Computed values

[r²SCAN+rVV10] Ag3Hg2In3Te8 [P-4]: formation energy = -0.3 eV per atom
[hybrid DFT (HSE06)] orthorhombic Cu3AsS4 [Pmn21, orthorhombic]: calculated least direct gap = 0.94 eV, calculated band gap with spin-orbit coupling = 0.94 eV [experimental value: smallest direct gap 1.44 eV (optical and photocurrent spectra), band gap 1.36 eV]
[r²SCAN+U] monoclinic FeTi2O2(PO4)2 [P21/c, monoclinic] (remark: the magnetic order is undecided): net magnetic moment = 0.3 μB per atom
[hybrid DFT (HSE06)] monoclinic B16PoSe15 [Cm, monoclinic]: calculated band gap = 2.6 eV